With PET-OMAD-S (machine-learned potential), we obtain for K2Ba3Sr2Ca (R3m) a formation energy of 0.11 eV per atom. With PBE, we obtain for BaSrHfTiO6 (Pmmm) a mean distance from Hf to its 5 nearest neighbours of 2.072 Å. Calculations on Cd4TeSe3 (P-43m) with bond-order (force field) yield a volume of 29.1 Å³ per atom. With PBEsol, we obtain for ZrOS (P213) a calculated widest gap near the Fermi level of 2.364 eV and a calculated gap between filled and empty levels of 2.364 eV. With PW91, we obtain for Nb3CN2 (Amm2) a calculated band gap of 0.00 eV. Calculations on neutral Zr_Pb (site 1 of 2) in Pb3ZrTi2O9 (Pmm2) (30-atom cell, from the pure elements) with r2SCAN yield a formation energy of -2.45 eV. With LDA, we obtain for TiNbAlC (P-3m1) a density of states within about 0.4 eV of the Fermi level of 0.338 states/eV per atom. With r2SCAN+D3(BJ)-ATM+SOC, we obtain for HfTi2 (C2/m) a density of states within about 0.2 eV of the Fermi level of 0.950 states/eV per atom. With PBE+D3(BJ), we obtain for Janus PtSSe (P3m1) (remark: doubtful) a density of states within about 0.2 eV of the Fermi level of 0.150 states/eV per atom. Calculations on neutral V_Pb in Na2CdPb (F-43m) (32-atom cell, from the pure elements) with r2SCAN (remark: doubtful: it includes the strain energy of another functional's geometry) yield a formation energy of 1.34 eV. With PET-MAD-S 1.6 (machine-learned potential), we obtain for a (100) slab of AuCd-type MoIr (13.4 Å film) a surface energy of 2.82 J/m². With PBEsol, we obtain for Sn5Si7 (Cm) a formation energy of 0.13 eV per atom. With PBE, we obtain for a (0001) slab of alpha-Ti (11.5 Å film) a calculated band gap of 0.00 eV. Experimentally, bulk Ti (P63/mmc) has a band gap of 0 eV (a metal, no gap). Calculations on a (100) slab of Ru2GeSi (P2_1) (4.8 Å film) with r2SCAN yield a surface energy of 1.81 J/m². With LDA, we obtain for neutral V_O (site 4 of 4) in Zr2GeSiO8 (Cmm2) (24-atom cell) a calculated widest gap near the Fermi level of 2.449 eV and a calculated gap between filled and empty levels of 2.449 eV. With MACE-MPA-0 (machine-learned potential), we obtain for a (001) slab of CsGaS2-mC16 (13.8 Å film) a surface energy of 0.37 J/m².